1. GaAlP$_{2}$ (P3m1, #156): GGA-PBE estimated Vickers hardness (empirical correlation) 7.225 GPa, transverse elastic wave velocity in the polycrystal 3.894 km s⁻¹, Debye temperature from elastic constants 467.4 K
2. zinc-blende GaSb (F$\bar{4}$3m, #216): PET-MAD-S 1.6 (machine-learned potential) estimated Vickers hardness (empirical correlation) 4.338 GPa, longitudinal sound velocity v$_{l}$ (polycrystalline) 3.976 km s⁻¹, transverse elastic wave velocity in the polycrystal 2.286 km s⁻¹, Debye temperature from elastic constants 246.3 K; vs observed: Knoop hardness 448 kgf/mm² (zincblende, 300 K), longitudinal speed of sound 4.3 km/s, transverse speed of sound 2.52 km/s, Debye temperature 274 K (zincblende, 200 K, calorimetric)
3. Sn$_{5}$Si$_{3}$ (P$\bar{4}$3m, #215): GGA-PBE (remark: doubtful) estimated Vickers hardness (empirical correlation) 4.024 GPa, longitudinal sound velocity v$_{l}$ (polycrystalline) 4.240 km s⁻¹, transverse elastic wave velocity in the polycrystal 2.382 km s⁻¹, Debye temperature from elastic constants 254.1 K
4. diamond-cubic Ge (Fd$\bar{3}$m, #227): GGA-PBE estimated Vickers hardness (empirical correlation) 6.646 GPa, longitudinal sound velocity v$_{l}$ (polycrystalline) 4.849 km s⁻¹, transverse elastic wave velocity in the polycrystal 2.964 km s⁻¹, Debye temperature from elastic constants 337.4 K; vs observed: microindentation hardness 800 kgf/mm² (single crystal), longitudinal speed of sound 5400 m/s (low frequency), transverse speed of sound 3.18 km/s (298 K, quasi-isotropic), Debye temperature 374 K (compiled low-temperature limit)
5. zinc-blende SnC (F$\bar{4}$3m, #216): DFT-LDA estimated Vickers hardness (empirical correlation) 15.89 GPa, longitudinal sound velocity v$_{l}$ (polycrystalline) 6.330 km s⁻¹, transverse elastic wave velocity in the polycrystal 3.843 km s⁻¹, Debye temperature from elastic constants 510.0 K
6. SnSi$_{3}$C$_{4}$ (P$\bar{4}$3m, #215): MACE-MPA-0 (machine-learned potential) estimated Vickers hardness (empirical correlation) 17.54 GPa, longitudinal sound velocity v$_{l}$ (polycrystalline) 8.637 km s⁻¹, transverse elastic wave velocity in the polycrystal 5.121 km s⁻¹, Debye temperature from elastic constants 742.4 K
7. AlSb (F-43m): PET-OMat-S+D3(BJ) (machine-learned potential) estimated Vickers hardness (empirical correlation) 4.259 GPa, longitudinal sound velocity v$_{l}$ (polycrystalline) 4.643 km s⁻¹, transverse elastic wave velocity in the polycrystal 2.579 km s⁻¹, Debye temperature from elastic constants 278.0 K; vs observed: Knoop hardness 4 GPa, longitudinal speed of sound 4.91 km/s, transverse speed of sound 2.84 km/s, Debye temperature 292 K
8. α-Sn: GGA-PBE estimated Vickers hardness (empirical correlation) 3.197 GPa, longitudinal sound velocity v$_{l}$ (polycrystalline) 3.497 km s⁻¹, transverse elastic wave velocity in the polycrystal 2.000 km s⁻¹, Debye temperature from elastic constants 198.1 K; vs observed: Debye temperature 210 K (gray, calorimetric, low-temperature limit); Sn (I41/amd): Vickers hardness 0.05 GPa, longitudinal speed of sound 3.32 km/s (298 K), transverse speed of sound 1.67 km/s (298 K)
9. Ga$_{4}$SbAs$_{3}$ (P$\bar{4}$3m, #215): GGA-PBE (remark: doubtful) estimated Vickers hardness (empirical correlation) 3.644 GPa, longitudinal sound velocity v$_{l}$ (polycrystalline) 4.186 km s⁻¹, transverse elastic wave velocity in the polycrystal 2.176 km s⁻¹, Debye temperature from elastic constants 246.4 K
10. SC16 GaAs: PET-OMat-S+D3(BJ) (machine-learned potential) estimated Vickers hardness (empirical correlation) 5.914 GPa, longitudinal sound velocity v$_{l}$ (polycrystalline) 4.508 km s⁻¹, transverse elastic wave velocity in the polycrystal 2.617 km s⁻¹, Debye temperature from elastic constants 313.4 K; vs observed: GaAs (F-43m): transverse speed of sound 3.35 km/s (single crystal, 300 K, piezoelectrically active shear mode), Debye temperature 345 K; GaAs (cubic, F-43m): longitudinal speed of sound 5.2 km/s; GaAs (phase not stated): Knoop hardness 750 kgf/mm² (single crystal, 25 g indentation load)
11. Al$_{4}$PN$_{3}$ (P$\bar{4}$3m, #215): GGA-PBE estimated Vickers hardness (empirical correlation) 12.92 GPa, longitudinal sound velocity v$_{l}$ (polycrystalline) 9.426 km s⁻¹, transverse elastic wave velocity in the polycrystal 5.414 km s⁻¹, Debye temperature from elastic constants 764.1 K
12. GaB$_{3}$P$_{4}$ (P$\bar{4}$3m, #215): MACE-MPA-0 (machine-learned potential) estimated Vickers hardness (empirical correlation) 9.457 GPa, longitudinal sound velocity v$_{l}$ (polycrystalline) 7.668 km s⁻¹, transverse elastic wave velocity in the polycrystal 4.239 km s⁻¹, Debye temperature from elastic constants 591.1 K
13. zinc-blende InSb: SevenNet-l3i5 (machine-learned potential) estimated Vickers hardness (empirical correlation) 1.798 GPa, longitudinal sound velocity v$_{l}$ (polycrystalline) 3.162 km s⁻¹, transverse elastic wave velocity in the polycrystal 1.491 km s⁻¹, Debye temperature from elastic constants 150.3 K; vs observed: Knoop hardness 223 kgf/mm² (zincblende, 300 K), longitudinal speed of sound 3.59 km/s (293 K), transverse speed of sound 1.91 km/s (293 K), Debye temperature 202 K
14. Sn$_{3}$N$_{4}$ (I$\bar{4}$3d, #220): PET-OMAD-S+D3(BJ) (machine-learned potential) estimated Vickers hardness (empirical correlation) 3.819 GPa; vs observed: Sn3N4 (γ, spinel, Fd-3m): Vickers hardness 11 GPa
15. Si$_{3}$C$_{5}$ (P$\bar{4}$3m, #215): GFN1-xTB (tight binding) estimated Vickers hardness (empirical correlation) 25.97 GPa, longitudinal sound velocity v$_{l}$ (polycrystalline) 12.46 km s⁻¹, transverse elastic wave velocity in the polycrystal 7.444 km s⁻¹, Debye temperature from elastic constants 1152 K
16. zinc-blende AlP (F-43m): GFN1-xTB (tight binding) estimated Vickers hardness (empirical correlation) 5.709 GPa, longitudinal sound velocity v$_{l}$ (polycrystalline) 7.300 km s⁻¹, transverse elastic wave velocity in the polycrystal 4.110 km s⁻¹, Debye temperature from elastic constants 489.6 K; vs observed: Knoop hardness 500 kgf/mm² (zincblende, 300 K), Debye temperature 687 K (300 K)